Hf3NbCN3 (Pm-3m) | HSE06 | volume 11.5 Å³/atom
omega-elemental iron | HSE03 | lowest optical phonon at the zone centre (negative if imaginary) -43.07 cm⁻¹
zinc aluminum telluride (ZnAl₂Te₄) (#111) | PBEsol | static dielectric constant 11.2
cubic perovskite strontium ferrate(IV) (#221), +3% biaxial strain parallel to (110) | rVV10 | density of states within about 0.2 eV of the Fermi level 0.252 states/eV per atom | spin polarisation near the Fermi level -28.63 % | largest spin moment on one atom 2.857 μB | energy relative to the unstrained cell 18.71 meV/atom | mean in-plane stress, positive in tension 8.572 GPa [measured: unstrained SrFeO3 (cubic perovskite, Pm-3m): ordered moment = 2.96 μB (single crystal, for Fe, 2 K, single-crystal neutron diffraction)]
rubidium sodium magnesium phosphide (RbNaMg₂P₂) (#99) | CAM-B3LYP | calculated smallest direct gap 4.709 eV
CuAuZnPbSe₄ (#82) | HSE06 | formation energy -0.33 eV/atom
Zr₄PdAg intermetallic (#65) | HSE06 | formation energy -0.33 eV/atom
orthorhombic copper germanium selenide | PET-OMAD-S (machine-learned potential) (remark: without LO-TO splitting) | highest zone-center phonon 260 cm-1
Zr₅Ta intermetallic (#189) | EAM (force field) (remark: without LO-TO splitting) | highest zone-center phonon 198 cm-1
KCuF2 (R-3m) | PBEsol | electron effective mass 1.14 m_e
hafnium indium platinum nitride (Hf₄InPtN₂) (#187) | r2SCAN+SOC | formation energy -1.24 eV/atom
Ba3SeTe2 (Immm) | vdW-DF3-opt2 | formation energy -1.92 eV/atom